First-principles data

- monoclinic AlBP2 (Pm), -1% axial strain in the [001] direction: mBJ mh* (harmonic average over directions) 0.424 m_e
- Ti2CuAl (Pmmm): PBE minimum optical phonon frequency ω_min at the Γ point (imaginary modes negative) 154.6 1/cm
- Al2PAs (R3m), +0.75% uniaxial strain along [11-20]: GFN1-xTB (tight binding) energy relative to the unstrained structure 0.334 meV atom⁻¹, applied uniaxial stress (σ > 0 for tension) 0.658 GPa
- monoclinic ordered Sn0.4Ge0.6Se (C2/m), +2% biaxial strain in (001), no Poisson relaxation: PET-OMAD-S (machine-learned potential) energy relative to the unstrained structure 8.289 meV atom⁻¹, mean in-plane stress σ∥ (positive = tensile) 2.664 GPa
- trigonal Sc3YIn2Ga3N9 (P31m), [1-100] axis strained by -3%, remaining dimensions unchanged: PET-MAD-S 1.6 (machine-learned potential) energy relative to the unstrained structure 12.62 meV atom⁻¹, applied uniaxial stress (σ > 0 for tension) -12.42 GPa
- MgO (P42/mnm): GLLB-SC CBM effective mass 0.45 m_e
- orthorhombic TaCrN2 (Imm2): r2SCAN D(E) averaged from about 0.2 eV below to about 0.2 eV above EF 0.526 states/eV per atom, mean Fermi speed 2.722 10⁵ m/s
- double perovskite Ca2TiSiO6: r2SCAN lattice constant a 7.413 Å, mass per unit volume 4.111 g/cm^3, mean nearest-neighbour distance 1.960 Å; vs expt.: a = 7.41 Å (diffraction)
- orthorhombic KMnAlF6 (Imma): PBE+U mean atomic volume 15.0 Å^3/atom
- trigonal MgBeO2 (P3m1), +1% axial strain in the [1-100] direction: GW (G₀W₀@PBE) calculated smallest valence-to-conduction band gap at the same k-point 6.972 eV
- 3R-gallium selenide, biaxial ε∥ = +3%, (0001) plane: HSEsol calculated smallest valence-to-conduction band gap at the same k-point 0.769 eV; vs expt.: unstrained GaSe (R3m): band gap = 2.0 eV
- hexagonal WAl2 (P6222), at the lattice parameters of WSi2: LDA D(E) averaged from about 0.2 eV below to about 0.2 eV above EF 0.596 states/eV per atom
- cubic potassium tantalate, biaxial ε∥ = +0.8%, (111) plane: MACE-MPA-0 (machine-learned potential) minimum optical phonon frequency ω_min at the Γ point (imaginary modes negative) -81.12 1/cm
- Ge3Si (P3m1): r2SCAN calculated VBM–CBM gap 0.33 eV
- hexagonal barium carbide (P6/mmm): r2SCAN D(E) averaged from about 0.2 eV below to about 0.2 eV above EF 0.247 states/eV per atom, mean Fermi speed 8.316 10⁵ m/s
- rhombohedral potassium niobate: r2SCAN bulk modulus K 126 GPa; vs expt.: KNbO3 (orthorhombic, Amm2): bulk modulus = 143 GPa (300 K, isothermal, Murnaghan fit up to 12 GPa, X-ray diffraction under pressure)
- orthorhombic TiMo (Cmmm): PBE D(E) averaged from about 0.2 eV below to about 0.2 eV above EF 1.210 states/eV per atom, mean Fermi speed 4.418 10⁵ m/s
- ferroelectric orthorhombic zirconia: PBEsol E_f -3.54 eV atom⁻¹; vs expt.: ZrO2 (baddeleyite, P21/c): formation enthalpy = -1097.5 kJ/mol (298.15 K)
- rhombohedral Ti3Ta2Nb2N7 (R3m), at 12 GPa: WC D(E) averaged from about 0.4 eV below to about 0.4 eV above EF 0.409 states/eV per atom
- orthorhombic Pb4Zr2Sb2O13 (Imm2), -1.2% axial strain in the [100] direction: PBEsol mean atomic volume 14.4 Å^3/atom
- orthorhombic Ti3MoCo2 (Fmm2), [100] axis strained by +3%, remaining dimensions unchanged: PBE mean nearest-neighbour distance 2.531 Å, minimum first-shell distance around Mo 2.590 Å, distance from Mo to its farthest first-shell neighbor 3.210 Å
- trigonal Pb3Si5C4 (P3m1): PBEsol D(E) averaged from about 0.4 eV below to about 0.4 eV above EF 0.201 states/eV per atom
- ordered W0.5Mo0.5S2, atomically thin sheet, in-plane strain: +0.75%, biaxial: PBEsol electron affinity (EA) 4.16 eV
- rhombohedral Zn7S2Se5 (R3m): SevenNet-l3i5 (machine-learned potential) bulk modulus K 62 GPa